Simulation summary

Calculations on the Tl₄Ho₅ (213̄1) surface [P6₃/mcm, hexagonal] with PBEsol yield a surface energy per unit area of 1.18 J m-2.
With r²SCAN+rVV10, we obtain for the ZnAg₂SiS₄ (2 1 3) surface [I4̄, tetragonal] a surface energy per unit area of 0.69 J m-2.
With r²SCAN+rVV10, we obtain for the Ga₄HgAs₄S (112̄0) surface [R3m, rhombohedral] an electron affinity χ from a semilocal functional of 4.37 eV and an ionization potential (semilocal DFT) of 5.23 eV.
With r²SCAN+rVV10, we obtain for SrLiBS₃ [Pnma, orthorhombic] a shear modulus G of 23 GPa and an elastic modulus of 58 GPa.
With r²SCANh, we obtain for WMg₃N₄ [Pmn2₁, orthorhombic] a V/N of 12.8 Å3/atom.
With HSE06, we obtain for KAlO2 [Pbca] a V/N of 14.4 Å3/atom. Measurements on it find a volume of 14.35 Å³/atom (diffraction).
Calculations on InAgTeS [I2₁2₁2₁, orthorhombic] with an optimally tuned hybrid (PBE-based) yield a tuned short-range exact-exchange mixing parameter of 30.5 % and a spread Ω of the Wannier function used in the optimal tuning of 3.24 Å².
Calculations on the (100) surface of CdAl2Se4 [Fd-3m] with r²SCAN+rVV10 yield a surface energy per unit area of 0.59 J m-2.
With r2SCAN, we obtain for the RhNb (1 0 1) surface [P4/mmm, tetragonal] a surface energy per unit area of 2.38 J m-2.
With HSE06, we obtain for In4GeSe4 [Pa-3] a calculated band gap of 1.52 eV.
Calculations on ordered Mg₀.₂₅Zn₀.₇₅Te [Pmn2₁, orthorhombic] with HSE06 yield a calculated band gap of 2.50 eV. Experimentally, Mg0.25Zn0.75Te (alloy, F-43m) has a band gap of 2.4 eV (UV-vis-NIR transmittance).
With r2SCAN, we obtain for the PdMn₈Sr₈Na₇H₄₈ (1 0 0) surface [P1, triclinic] a surface energy per unit area of 0.38 J m-2.
Calculations on Al₅Ru₆Nb [Immm, orthorhombic] with r2SCAN yield a V/N of 13.7 Å3/atom.
With r2SCAN, we obtain for the Ag interstitial (Agᵢ) in Hf₇SiO₁₆ [P1, triclinic] a relaxation volume Ω_rel of an interstitial silver atom of 29.7 Å3 and a change in total magnetization of the cell upon insertion of one Ag atom of 1 μ_B.
With PBEsol, we obtain for La2Pt4B [P21/m] a V/N of 19.6 Å3/atom.
With r²SCAN+rVV10, we obtain for the In₂ZnSe₄ (1 0 2) surface [I4̄, tetragonal] an ionization potential (semilocal DFT) of 6.25 eV and an electron affinity χ from a semilocal functional of 4.77 eV.
With r2SCAN, we obtain for the B interstitial (Bᵢ) in Al₄In₂O₉ [P3̄c1, trigonal] a relaxation volume Ω_rel of an interstitial boron atom of 21.3 Å3 and a change in total magnetization of the cell upon insertion of one B atom of 0.00 μ_B.
Calculations on Bi₅MgTh₃ [P6₃/mcm, hexagonal] with r²SCAN+rVV10 yield an enthalpy of formation of -0.66 eV per atom.
Calculations on Ni₃CoFe [Cmcm, orthorhombic] with r2SCAN yield a magnetic moment of 1.39 μB/atom.
With r²SCAN+D4, we obtain for ordered GeSe₀.₅S₀.₅ [P2₁/m, monoclinic] a magnetic moment of 0.00 μB/atom.
With an optimally tuned hybrid with spin-orbit coupling, we obtain for cubic TlI a calculated band gap of 1.66 eV. Experiment gives TlI (Cmcm) a band gap of 2.79 eV.
Calculations on In₂Ag₂GeSe₆ [Cc, monoclinic] with G0W0 with spin-orbit coupling yield a calculated band gap of 1.49 eV. When it is measured, the band gap is 1.55 eV (300 K, optical absorption edge).
With r²SCAN+rVV10, we obtain for the GaAgTeSe (1 1 1̄) surface [Cc, monoclinic] a surface energy per unit area of 0.45 J m-2.
Calculations on Ta₈N₁₃ [Pmm2, orthorhombic] (spin-paired calculation) with r2SCAN yield a density ρ of 9.92 g cm⁻³, a cohesive energy of 7.23 eV per atom and a Fermi-level density of states of 0.11 per eV per atom.